With r2SCAN+SOC, we obtain for WTaGeSi3 (space group Cm) a N(E) within ~0.2 eV of E_F of 0.220 states/eV per atom.
Calculations on trigonal Ga3PSb2 (space group P3m1) with GGA-PBEsol (remark: without LO-TO splitting) yield a highest-frequency Γ mode without LO–TO splitting of 349 cm⁻¹.
With QSGW, we obtain for α-tin monosulfide (-3% biaxial strain in the (001) plane) a theoretical E_g^dir of 1.654 eV. Experimentally, unstrained SnS (orthorhombic puckered-layer (Pmcn), Pnma) has a smallest direct gap of 1.28 eV (300 K, polarized reflection/transmission).
Calculations on monoclinic AlB3P3As (space group Pm) with r2SCAN+rVV10 (remark: doubtful: it includes the strain energy of another functional's geometry) yield an E_form of -0.22 eV per atom.
Calculations on monoclinic NbVB8 (space group C2/m) with DFT-LDA yield a theoretical E_g of 0.00 eV.
With GGA-PBEsol, we obtain for cubic MoMn2Al (space group Fm-3m) (-4.5% biaxial strain in the (001) plane, other dimensions held) a N(E) within ~0.2 eV of E_F of 0.834 states/eV per atom, a mean magnitude of the group velocity on the Fermi surface of 2.547 10⁵ m/s, a spin polarization P close to the Fermi level of -43.90 %, a maximum site-projected spin moment of 0.531 Bohr magnetons, a strain energy per atom of 96.11 meV atom⁻¹ and a mean in-plane stress σ_∥ (positive = tensile) of -30.60 GPa.
With SevenNet-l3i5 (machine-learned potential), we obtain for monoclinic NaLi2TaO4 (space group C2/m) a compression modulus of 51 GPa.
With PET-OMat-S (machine-learned potential), we obtain for gamma-magnesium orthogermanate (at 3 GPa) a volume per atom of 10.2 A^3/atom. When Mg2GeO4 (Fd-3m) at ambient pressure is measured, the volume is 10.01 Å³/atom (diffraction).
Calculations on MgTiIrGa (space group F-43m) with rev-vdW-DF2 yield a theoretical E_g of 1.00 eV.
With r²SCAN, we obtain for orthorhombic CdPb2S3 (space group Immm) (+0.8% biaxial strain in the (001) plane) a cell parameter a of 4.088 Å, a cell length b of 5.941 Å, a unit-cell edge length c of 12.24 Å, a density ρ of 6.961 g/cc, an average nearest-neighbor distance of 2.808 Å and a shortest center-to-vertex distance in the S coordination polyhedron of 2.732 Å.
Calculations on Ba2ZrPtO6 (space group Fm-3m) with TASK (remark: doubtful) yield a hole effective mass m_h* harmonically averaged over directions of 1.966 m₀.
Calculations on InGa6N5As2 (space group R3m) with GGA-PBEsol yield a volume per atom of 14.8 A^3/atom.